Simulation summary

When graphite (carbon) (P63/mmc, no. 194) (+1% strain applied along the [1-100] axis) is calculated with LDA, the lowest zone-center optical phonon frequency (negative if imaginary) is 45.21 cm-1. When Sn3S5Te (P31m, no. 157) is calculated with vdW-DF-C09 (remark: doubtful: it relaxed to a cell whose proportions differ from the given one's by over 8%), the lowest zone-center optical phonon frequency (negative if imaginary) is 52.85 cm-1. We ran LDA on Y4Al3GaO12 (P-1, no. 2) (remark: doubtful: it includes the strain energy of another functional's geometry) and found that its E_f is -3.56 eV/atom. We ran PBEsol on CsBr (cesium bromide) (R3m, no. 160) (remark: without LO-TO splitting) and found that its highest-frequency Γ mode without LO–TO splitting is 89 cm-1. Experiment gives CsBr (Pm-3m) a highest zone-centre phonon of 76.39 cm⁻¹ (measured phonon dispersion). When A15 Ta3Sn ((001)-plane biaxial strain: -3.6%) is calculated with optB88-vdW, the density of states N(E) averaged over approximately EF ± 0.2 eV is 1.001 states/eV per atom, the elastic strain energy is 52.17 meV per atom and the direction-averaged in-plane stress σip (positive for tension) is -13.85 GPa. When La3YO (Pm-3m, no. 221) is calculated with PBEsol, the lowest zone-center optical phonon frequency (negative if imaginary) is 91.27 cm-1. We ran PET-MAD-S 1.6+D3(BJ) (machine-learned potential) on Rb2GeF4Br2 (I4/mmm, no. 139) and found that its volume per atom is 24.3 Å³/atom. We ran PET-OMat-S (machine-learned potential) on Mn2Co2HfZrSi4 (C222) and found that its modulus of rigidity (Hill average) is 72.71 GPa, its Hill Young's modulus EH is 191.4 GPa, its highest Γ-point phonon frequency of the simulation cell is 478.8 cm-1, its Hill-averaged Poisson ratio is 0.317, its isotropic aggregate VP is 6.091 km s⁻¹ and its polycrystalline transverse sound velocity is 3.156 km s⁻¹. We ran r2SCAN on CsKSe (P42/mmc, no. 131) and found that its volume per atom is 44.7 Å³/atom. When ordered Ba0.25Sr0.75O (Pm-3m, no. 221) ((001)-plane biaxial strain: +1%) is calculated with optB88-vdW, the lowest zone-center optical phonon frequency (negative if imaginary) is 83.90 cm-1. We ran r2SCAN on SnGe2 (P-3m1, no. 164) ((0001)-plane biaxial strain: -0.5%) and found that its strain along the (0001) plane normal is 0.198 %. We ran r2SCAN on NaBeAs (P4/nmm, no. 129) and found that its highest Γ-point phonon frequency of the simulation cell is 541.2 cm-1. When BaSrMnTeO6 (F-43m, no. 216) is calculated with WC (remark: not the ground state), the magnetic moment per atom is 0.50 μB/atom. When RbCaSbI6 (P312, no. 149) is calculated with MACE-MPA-0+D3(BJ) (machine-learned potential) (remark: without LO-TO splitting), the highest-frequency Γ mode without LO–TO splitting is 184 cm-1. When Ti3Nb2Co (P4/mmm, no. 123) is calculated with PBEsol, the volume per atom is 15.4 Å³/atom. We ran HSE06 on ordered Mg0.5Hg0.5Te (P-4m2, no. 115) and found that its theoretical band gap is 1.39 eV. When CoNiZn2 (P4/mmm) is calculated with PBEsol (remark: without LO-TO splitting), the highest-frequency Γ mode without LO–TO splitting is 292 cm-1. When Sc3Pt2Zn (P4/mmm, no. 123) is calculated with HSE06, the volume per atom is 18.1 Å³/atom. We ran MS-PBEl on HfTiMnNi (P4mm, no. 99) and found that its theoretical band gap is 0.00 eV. We ran PBEsol on Zr2Nb2VN5 (P3m1) (remark: without LO-TO splitting) and found that its highest-frequency Γ mode without LO–TO splitting is 622 cm-1. When Ag3PS4 (Pmn21) (+1% biaxial strain in the (100) plane) is calculated with GW (G₀W₀@r2SCAN), the theoretical band gap is 2.07 eV. Experimentally, unstrained Ag3PS4 (Pmn21) has a band gap of 2.43 eV (powder, diffuse reflectance). When Ni2CuAl (P4/mmm, no. 123) is calculated with LDA, the density of states N(E) averaged over approximately EF ± 0.2 eV is 0.242 states/eV per atom and the average vF is 4.747 10⁵ m/s. When ZrTiBSe (R3m) is calculated with r2SCAN, the density of states N(E) averaged over approximately EF ± 0.2 eV is 0.463 states/eV per atom, the average vF is 3.726 10⁵ m/s, the orientationally averaged unscreened plasma frequency is 3.435 eV, the unscreened plasma energy in the basal plane is 3.964 eV, the bare c-axis plasma frequency ωp,c is 1.993 eV and the ρ0λ averaged over transport directions is 16.61 10⁻¹⁶ Ω m². When ordered Mg0.2Zn0.8O (I4/mmm, no. 139) ((100)-plane biaxial strain: +1.5%) is calculated with rigid-ion Morse (force field), the elastic strain energy is 4.684 meV per atom and the direction-averaged in-plane stress σip (positive for tension) is 5.347 GPa.